DFT results

| Compound | Space group | System | expt. | Theory | Remark | Result |
|---|---|---|---|---|---|---|
| Zr-Fe-In compound Zr3Fe4In | C2/m, monoclinic | - | - | HSE | - | theoretical bandgap energy 0.0 eV |
| Cu3Ge | Pm-3m | (111) surface, 14.8 Å film | - | r²SCAN | - | density of states within about 0.2 eV of the Fermi energy 0.311 states/eV per atom |
| Sr-In-Sn compound SrInSn4 | Immm, orthorhombic | (010) face, 14.0 Å film | - | rVV10 | - | work function φ 4.2 eV |
| TiNbMnRu | P4mm | - | - | r²SCAN | - | density of states within about 0.2 eV of the Fermi energy 0.287 states/eV per atom |
| Mg-Zr-Ag compound MgZrAg | P4/nmm, tetragonal | - | - | HSE | - | theoretical bandgap energy 0.0 eV |
| lithium barium tantalum oxide (LiBa3Ta2O9) | P-3m1, trigonal | Nb_Ta, 1 in 6 | - | HSE | - | substitutional energy 0.6 eV |
| Pt-Ni-Ag-Al compound Pt2NiAgAl6 | P3m1, trigonal | (11-20) face, 8.4 Å film | - | GGA-PBEsol | - | surface energy 1.5 J/m^2 |
| epsilon-InSe | - | Pb_Se (site 1 of 2), 6.25% Pb | - | BEEF-vdW | - | theoretical E_LUMO − E_HOMO 0.000 eV |
| ordered ZnTa1.5Nb0.5N4 | R-3m, rhombohedral | - | - | QSGW | - | theoretical bandgap energy 1.0 eV |
| HfFePtAl | F-43m | (110) surface, 6.6 Å film | - | r²SCAN | - | average nearest-neighbor distance 2.638 Å; distance between the top and bottom atomic planes of the slab 4.570 Å; shortest interatomic distance d_min 2.606 Å |
| LaNi2Si2 | P4/nmm | (100) surface, 4.0 Å film | - | r2SCAN+rVV10 | - | density of states within about 0.2 eV of the Fermi energy 0.622 states/eV per atom |
| Ni3Si4 | C2/m | (010) surface, 7.2 Å film | - | HSE | - | theoretical bandgap energy 0.0 eV |
| NiAl2O4 | I41/amd | - | - | MGGAC | - | density of states within about 0.4 eV of the Fermi energy 0.429 states/eV per atom; spin polarisation near the Fermi level -100 %; largest on-site spin moment 1.697 μ_B |
| KPH | P1 | - | - | r²SCAN | doubtful | directionally averaged hole effective mass (harmonic mean) 1.855 m_0 |
| orthorhombic AgInSe2 | - | - | AgInSe2 (I-42d): volume 27.00 Å³/atom (diffraction) | PET-OMat-S+D3(BJ) (machine-learned potential) | - | cell volume per atom 28 Å³/atom |
| scandium molybdenum arsenide (Sc6MoAs2) | P-62m, hexagonal | - | - | PBEsol+DMFT | - | maximum long-time d-shell magnetic moment in the paramagnetic phase 0.044 μ_B; largest instantaneous d-electron local moment 1.770 μ_B; mass enhancement m*/m 1.004 |
| cadmium oxide (CdO) | I4/mcm, tetragonal | Cl_O, 1 in 16 | - | TM | doubtful: it includes the strain energy of another functional's geometry | substitutional energy 1.0 eV |
| lanthanum yttrium tantalum oxide (LaYTa2O8) | C2, monoclinic | Nb_Ta (site 1 of 2), 1 in 4 | - | GGA-PBEsol | - | substitutional energy 0.4 eV |
| Ge2SnTe4(110) slab | C2/m, monoclinic | 7.7 Å film | - | r²SCAN | - | work function φ 4.7 eV |
| tantalum vanadium oxide (Ta2VO6) | P42/mnm, tetragonal | Sn_V, 1 in 4 | - | r²SCAN | not the ground state | cell length a 4.805 Å; c lattice constant 9.280 Å; mean dopant–neighbour distance over the 6 closest atoms 2.297 Å; relative variation of the volume per atom 3.266 % |
| hexagonal YSi2(10-11) slab | - | 15.7 Å film | bulk YSi2 (phase not stated): band gap 0 eV (metallic, no gap) | HSE | - | theoretical bandgap energy 0.0 eV |
| VPt2Se4Te2 | C2/m, monoclinic | I_Te, 1 in 6 | - | rVV10 | - | density of states within about 0.4 eV of the Fermi energy 0.550 states/eV per atom; spin polarisation near the Fermi level 50.50 %; total spin moment ms of the cell 5.143 μ_B; largest on-site spin moment 1.706 μ_B |
| FeSi-type TcSi | - | Al_Si, 1 in 16 | - | GGA-PBEsol | - | density of states within about 0.4 eV of the Fermi energy 0.689 states/eV per atom |
| potassium sodium gallium iodide (K2NaGaI4) | P2/m, monoclinic | neutral V_I (next to 2 Ga, 3 K and 1 Na), 32-atom cell, from the pure elements | - | AM05 | doubtful: it includes the strain energy of another functional's geometry | ΔEf 3.0 eV |